Formula; Symmetry; Case; Theory; Remark; Result; observed
Ag2ZnSiS4; Pc; +1.5% biaxial strain in the (010) plane; hybrid DFT (HSE06); -; "computed min. direct gap 2.956 eV; energy difference ΔE with respect to the unstrained lattice 2.863 meV per atom; mean biaxial stress (tension positive) 1.429 GPa"; unstrained Ag2ZnSiS4 (monoclinic, Pc): band gap 3.28 eV (direct)
magnesium metavanadate; C2/m; ε_[100] = -2.4%, uniaxial; GW (G₀W₀@HSE06); doubtful: a label or description may not fit the structure that was computed; computed min. direct gap 5.433 eV; -
PtCl3I; C2/m; -; LC-ωPBE+SOC; -; computed min. direct gap 6.119 eV; -
HfSeH2; R3m; -1.5% (0001) biaxial strain; DFT (r2SCAN); -; computed min. direct gap 0.949 eV; -
calcium molybdenum selenide (CaMoSe4); I4_1/a; constrained to the SrMoSe4 lattice; hybrid DFT (HSE06); -; computed min. direct gap 0.954 eV; -
ordered BeS0.5Se0.5; I-42d; +1.6% strain along the [100] axis, no transverse cell relaxation; hybrid DFT (HSE06); -; computed min. direct gap 3.686 eV; -
K2HgSiSe4; I-42m; -; M11; -; computed min. direct gap 7.188 eV; -
tungsten(VI) oxytetrafluoride; I4; -; vdW-DF2; -; computed min. direct gap 4.260 eV; -
MgCdHg2Se4; I-42m; +1.6% uniaxial strain along [100]; GW (G₀W₀@r2SCAN); -; computed min. direct gap 1.060 eV; -
beryllium monoxide; P4_2/mnm; +4.5% (110) biaxial strain, out-of-plane dimension fixed; hybrid DFT (HSE06); -; computed min. direct gap 8.172 eV; unstrained BeO (wurtzite, P63mc): band gap 10.63 eV (77 K, direct)
SnSe2; Fdd2; -; vdW-DF3-opt2; -; computed min. direct gap 1.398 eV; SnSe2 (phase not stated): smallest direct gap 1.97 eV (single crystal, 77 K, allowed direct transitions, n-type, optical absorption)
2H-WS2; P63/mmc; +1% uniaxial strain along [1-100]; HSE06+D3(BJ); -; computed min. direct gap 2.189 eV; unstrained WS2 (P63/mmc): smallest direct gap 2.0 eV (300 K, A exciton transition energy, exciton binding not added)
ordered K2Se0.5Te0.5; P4/mmm; -; DFT (LDA); -; computed min. direct gap 2.090 eV; -
ordered Sn0.2Si0.8C; I-4m2; -; mBJ; -; computed min. direct gap 2.108 eV; -
CuAgZnGeS4; I-4; constrained to the CuAgZnSnS4 lattice; DFT (LDA); doubtful: the gap is so narrow that the bands may be crossed or inverted; computed min. direct gap 0.063 eV; -
calcium magnesium selenide (Ca2MgSe3); P-3m1; constrained to the Ca2MgS3 lattice; GW (G₀W₀@r2SCAN); -; computed min. direct gap 4.633 eV; -
AlSeI; C2/m; -; r2SCAN+D3(BJ); -; computed min. direct gap 2.263 eV; -
magnesium cadmium mercury sulfide (MgCd2HgS4); I-42m; -1% (001) biaxial strain; B3LYP+SOC; -; computed min. direct gap 2.449 eV; -
ordered In0.5Al0.5Sb; R3m; ε_[11-20] = +0.8%, uniaxial; hybrid DFT (HSE06); -; "computed min. direct gap 1.004 eV; energy difference ΔE with respect to the unstrained lattice 0.467 meV per atom; tension-positive uniaxial stress 0.580 GPa"; -
Al2S2Se; Imm2; constrained to the Ga2S2Se lattice; r2SCANh; -; computed min. direct gap 2.233 eV; -
lithium tantalum sulfide (Li3TaS4); P-43m; -; CAM-B3LYP; -; computed min. direct gap 7.380 eV; -
Ga4AlP2As3; R3m; -; optB86b-vdW; -; computed min. direct gap 0.964 eV; -
Ga2Al2N3As; Cmm2; constrained to the Ga2Al2N3P lattice; mBEEF; doubtful: the gap is so narrow that the bands may be crossed or inverted; computed min. direct gap 0.084 eV; -
Ag2ScBO4; I-4; constrained to the Ag2AlBO4 lattice; r2SCAN+rVV10; -; computed min. direct gap 1.658 eV; -
TiRuFeGe; F-43m; -1.5% uniaxial strain along [001]; hybrid DFT (HSE06); -; "computed min. direct gap 1.383 eV; energy difference ΔE with respect to the unstrained lattice 3.327 meV per atom; tension-positive uniaxial stress -5.627 GPa"; -
Cd5PbSSe5; R3; on the lattice of Cd5HgSSe5; r2SCAN0; doubtful: a control may not isolate what it is meant to, or may not be quite as described; computed min. direct gap 3.037 eV; -
beryllium mercury zinc selenide (Be2HgZnSe4); Cm; -; DFT (LDA); -; computed min. direct gap 0.953 eV; -
2H-copper aluminum dioxide; P6_3/mmc; +1% (11-20) biaxial strain; DD-RSH-CAM; -; computed min. direct gap 5.078 eV; -
cadmium mercury zinc sulfide (CdHg2ZnS4); Cm; -1.5% strain along the [100] axis, no transverse cell relaxation; DFT (r2SCAN); -; computed min. direct gap 0.766 eV; -
zinc monoxide; -; shear strain of +6.75% between the [0001] and [1-100] directions; hybrid DFT (HSE06); -; computed min. direct gap 2.437 eV; unstrained ZnO (wurtzite, P63mc): band gap 3.35 eV (300 K, direct)
ZnCdSSe; Pmc2_1; -; hybrid DFT (HSE06); -; computed min. direct gap 2.287 eV; Cd0.5Zn0.5S0.5Se0.5 (wurtzite, P63mc): band gap 2.43 eV (film, 300 K, optical transmission)
ordered Ge0.5Si0.5C; P-4m2; -; RS-DDH; -; computed min. direct gap 2.680 eV; -